Computed values

| crystal | symmetry | system | experimental value | method | remark | result |
|---|---|---|---|---|---|---|
| L12 MnNi3 | Pm-3m | -2% uniaxial strain along [110] | unstrained MnNi3 (Pm-3m): volume = 11.60 Å³/atom (diffraction) | DFT-HSE06 | - | V/N 11.5 Å^3/atom |
| monoclinic BaSr₂Tl₃S₃Cl₃ | Cm | -1% biaxial strain parallel to (001) | - | DFT-PBEsol | - | V/N 30.6 Å^3/atom |
| tetragonal ordered Mn₂FeGe₀.₅Si₀.₅ | P4̄m2 | under an applied pressure of 8 GPa | - | DFT-PBEsol | doubtful; without LO-TO splitting | highest optical phonon frequency at Γ 389 cm⁻¹ |
| trigonal ordered Si₀.₅Ge₀.₅ | P3m1 | under an applied pressure of 4.5 GPa | Si0.5Ge0.5 (alloy, amorphous): optical gap = 1.43 eV (film, hydrogenated a-Si,Ge:H, about 50 at.% Ge, magnetron sputtered, Tauc plot) | DFT-PBEsol | - | calculated bandgap 0.32 eV |
| trigonal RbAg₃Se₂ | P3̄m1 | - | - | r²SCAN50 | - | calculated min. direct gap 5.283 eV |
| tetragonal Sr₃Y₂O₆ | I4/mmm | - | - | DFT-r2SCAN | - | effective mass of electrons 0.41 m_e |
| orthorhombic HfTi₂N₂ | Immm | under an applied pressure of 5 GPa | - | DFT-r2SCAN | - | density of states within about 0.2 eV of the Fermi energy 0.388 states/eV per atom |
| Cs2Na2SIBr | I4mm | - | - | DFT-r2SCAN | - | effective mass of electrons 0.35 m_e |